HSEsol run on Y2SiS (P4/mmm, no. 123) finished: elastic stiffness c33 = 223.6 GPa, elastic stiffness c44 = 44.55 GPa, ν_VRH = 0.229, longitudinal acoustic velocity (polycrystalline average) = 6.029 km/s, polycrystalline transverse sound velocity = 3.576 km/s, Debye temperature (elastic) = 418.4 K
PET-OMAD-S (machine-learned potential) run on Nb3Ta2Mo2 (R-3m) finished: elastic stiffness c44 = 59.05 GPa, ν_VRH = 0.380, longitudinal acoustic velocity (polycrystalline average) = 4.594 km/s, polycrystalline transverse sound velocity = 2.022 km/s, Debye temperature (elastic) = 265.1 K
PBEsol run on MgYPt2 (P4/mmm, no. 123) finished: resistivity–mean free path product in the basal plane = 12.59 10⁻¹⁶ Ω m², ρλ along the c-axis = 25.99 10⁻¹⁶ Ω m², ν_VRH = 0.350, longitudinal acoustic velocity (polycrystalline average) = 3.981 km/s, polycrystalline transverse sound velocity = 1.910 km/s, Debye temperature (elastic) = 243.3 K
LDA (VWN) run on Sn2PtSe6 (P-3m1, no. 164) finished: calculated band-gap energy = 0.00 eV
PBEsol run on Sr2PdAg (P4/mmm, no. 123) finished: elastic stiffness c13 = 27.00 GPa, elastic stiffness c33 = 60.03 GPa, elastic stiffness c44 = 18.84 GPa, direction-averaged ωp = 4.771 eV, unscreened plasma energy in the basal plane = 4.814 eV, ωp ∥ c = 4.681 eV
SG4 run on Ag2CuSn (Amm2) (remark: doubtful) finished: Fermi velocity averaged over the Fermi surface = 10.27 10⁵ m/s
r2SCAN run on Sr2STe (R-3m, no. 166) (remark: without LO-TO splitting) finished: highest Γ-point phonon frequency = 191 cm^-1
r2SCAN run on L12 Cu3Al finished: DOS near EF (about ±0.4 eV) = 0.291 states/eV per atom
PBEsol run on ZrRuAuZn (I-4m2, no. 119) finished: ΔEf = -0.39 eV per atom
r2SCAN run on Na2CaCl4 (C2/m, no. 12) (remark: without LO-TO splitting) finished: highest Γ-point phonon frequency = 267 cm^-1
PBEsol run on RbHgScF6 (P312, no. 149) finished: ΔEf = -2.86 eV per atom
LC-ωPBE run on Al2PSb (R3m, no. 160), ε_biax = +1.2% in the (0001) plane finished: calculated band-gap energy = 5.52 eV
HSE06 run on LuSbO4 (I41/a) finished: calculated minimum direct energy gap = 4.321 eV
vdW-DF3-opt2 run on CdAl2S4 (R-3m) finished: ΔEf = -1.02 eV per atom
r²SCAN+D3(BJ) run on In4AlSb3P2 (Cm) finished: ΔEf = -0.26 eV per atom
r2SCAN run on Fe3GaSi2 (P6/mmm, no. 191), ε_biax = +1.6% in the (0001) plane finished: lattice parameter a = 4.994 Å, lattice parameter c = 3.842 Å, density = 5.872 g/cm^3, average distance from each atom to its closest neighbor = 2.418 Å, shortest bond length from Si to its first coordination sphere = 2.402 Å, first-shell Si bond distance (max.) = 2.402 Å
PBEsol run on Cs2TaSI5 (I4mm, no. 107) finished: volume = 39.8 Å³/atom
RS-DDH run on chlorargyrite (silver(I) chloride), +0.8% uniaxial deformation along [111] finished: calculated minimum direct energy gap = 4.997 eV [observed: unstrained AgCl (Fm-3m): smallest direct gap 5.1 eV (roughly, at an unstated temperature, from the absorption edge)]
Stillinger-Weber (force field) run on HgZnSe2 (P3m1, no. 156) finished: Voigt–Reuss–Hill shear modulus = 22.97 GPa, E_Hill = 61.03 GPa, elastic stiffness c11 = 100.1 GPa, elastic stiffness c12 = 47.04 GPa, elastic stiffness c13 = 38.71 GPa, elastic stiffness c33 = 86.79 GPa
HSE06 run on Ti3Mn2Pd (P4/mmm, no. 123) finished: lowest zone-centre optic mode frequency (negative when imaginary) = 114.0 cm^-1
HSE06 run on Rh3PtGa2 (P-3m1, no. 164), same cell size and shape as Rh3NiGa2 (remark: without LO-TO splitting) finished: highest Γ-point phonon frequency = 271 cm^-1
LDA run on Li3CeBi2 (P-3m1, no. 164), ε_biax = -1.5% in the (10-10) plane finished: magnetic moment = 0.16 μB/atom
B3PW91 run on SnSbO2I (I4mm, no. 107) finished: calculated minimum direct energy gap = 2.884 eV
r2SCAN run on Sc3GaAl2N6 (P-3m1, no. 164) finished: incompressibility = 233 GPa